Crystal, Symmetry, System, Theory, Volume per atom [Å³/atom], experiment
Sn₂GeC, P-4m2, -, PBEsol, 22, -
zinc indium selenide (ZnIn₂Se₄), I-4, (001) in-plane biaxial strain of +1.5%, r2SCAN, 28, unstrained ZnIn2Se4 (I-4): volume 26.60 Å³/atom (diffraction)
ordered Ga₀.₅Al₀.₅P, P3m1, -, PBE, 21, -
rutile (TiO₂), -, under 4.5 GPa pressure, GFN1-xTB (tight binding), 9, TiO2 (P42/mnm) at ambient pressure: volume 10.41 Å³/atom (diffraction)
Ga₃As₂Sb, I-4m2, -, PBEsol, 25, -
Ga₆AlN₃As₄, R3m, -, r²SCAN+D3(BJ), 17, -
nickel manganese sulfide (NiMn₂S₄), Fd-3m, -, PBEsol, 15, -
ScGeSbTe₄, Cmme, -, PBE, 31, -
potassium palladium carbide (K₂PdC₂), P-3m1, -, PBEsol, 23, -
Sr₂CP₂Cl₂, C2/m, (001) in-plane biaxial strain of -3%, PBE, 27, -
barium titanium tin oxide (Ba₂TiSnO₆), P4/mmm, under uniaxial strain of -0.75% in the [100] direction, PBEsol, 13, -
GeTiO₄, Cmmm, -, rigid-ion Morse (force field), 10, -